First-principles data

According to HSE06, FrCuPaS3 (Cmcm) has a calculated minimum direct band gap of 2.26 eV.
According to HSE06, C20H14ClN (P-1, no. 2) has a calculated minimum direct band gap of 3.83 eV and a calculated band-gap energy (incl. SOC) of 3.74 eV.
According to r2SCAN+U+rVV10, CsCo2RhCl8 (R-3, no. 148) has a calculated minimum direct band gap of 1.94 eV.
According to HSE06, CeAmS3 (Pnma, no. 62) has a calculated minimum direct band gap of 1.43 eV.
According to HSE06, K2PaF6 (P-62m, no. 189) has a calculated minimum direct band gap of 3.14 eV.
At the HSE06 level, Fr5Rb3H8 (R-3m, no. 166) shows a calculated minimum direct band gap of 2.85 eV, a calculated band-gap energy (incl. SOC) of 2.76 eV and a calculated SOC-corrected minimum direct gap of 2.76 eV.
According to HSE06, Ba4PSe2Br (P2/m, no. 10) has a calculated minimum direct band gap of 1.18 eV and a calculated band-gap energy (incl. SOC) of 1.16 eV.
At the r2SCAN level, TlSr2TaO6 (P21/c, no. 14) shows a calculated minimum direct band gap of 3.11 eV and a calculated band-gap energy (incl. SOC) of 2.75 eV.
At the r2SCAN level, Lu3O4Br (Cmcm) shows a calculated minimum direct band gap of 4.76 eV.
According to HSE06, YInGa2S6 (C2/c, no. 15) has a calculated minimum direct band gap of 2.39 eV and a calculated band-gap energy (incl. SOC) of 2.36 eV.
According to HSE06, Ca2RhHfO6 (P21/c, no. 14) has a calculated minimum direct band gap of 1.54 eV.
At the HSE06 level, EuP6N12H4 (Fmm2, no. 42) shows a calculated minimum direct band gap of 3.01 eV.
According to HSE06, ferroelectric LiNbO3 (R3c) has a calculated minimum direct band gap of 5.10 eV and a calculated band-gap energy (incl. SOC) of 4.99 eV. As measured, it has a smallest direct gap of 4.3 eV (single crystal, 298 K, direct transition) and a band gap of 4.0 eV (approximate value).
According to r2SCAN+rVV10, Sr2P2S6·10H2O (P-1, no. 2) has a calculated minimum direct band gap of 3.79 eV.
According to HSE06, Rb2KVF6 (C2/m, no. 12) has a calculated minimum direct band gap of 3.72 eV.
At the HSE06 level, YCu3V4O12 (C2/m, no. 12) shows a calculated minimum direct band gap of 0.81 eV.
According to HSE06, NaPb2LaSe4 (P2/m, no. 10) has a calculated minimum direct band gap of 1.91 eV, a calculated band-gap energy (incl. SOC) of 1.46 eV and a calculated SOC-corrected minimum direct gap of 1.46 eV.
According to HSE06, C3H3F3N4 (P21/c, no. 14) has a calculated minimum direct band gap of 5.42 eV and a calculated band-gap energy (incl. SOC) of 5.42 eV.
At the HSE06 level, KAl(SO4)2 (C2/m, no. 12) shows a calculated minimum direct band gap of 7.93 eV and a calculated band-gap energy (incl. SOC) of 7.85 eV.
At the HSE06 level, Ca2NbN3 (C2/c) shows a calculated minimum direct band gap of 2.57 eV and a calculated band-gap energy (incl. SOC) of 2.05 eV.
According to HSE06, InGaHfCl6 (P312, no. 149) has a calculated minimum direct band gap of 3.75 eV, a calculated band-gap energy (incl. SOC) of 3.51 eV and a calculated SOC-corrected minimum direct gap of 3.69 eV.
According to HSE06, OsSb2 (Pnnm, no. 58) has a calculated minimum direct band gap of 1.44 eV, a calculated band-gap energy (incl. SOC) of 0.92 eV and a calculated SOC-corrected minimum direct gap of 1.38 eV. Measurements on OsSb2 (Pnnm) find an optical gap of 0.21 eV (at 298 K, by diffuse reflectance).
At the HSE06 level, K2PaIrO6 (Fm-3m, no. 225) shows a calculated minimum direct band gap of 1.25 eV.
At the HSE06 level, Ba4Ag4Si2Te9 (Pbam, no. 55) shows a calculated minimum direct band gap of 1.39 eV, a calculated band-gap energy (incl. SOC) of 0.95 eV and a calculated SOC-corrected minimum direct gap of 1.29 eV.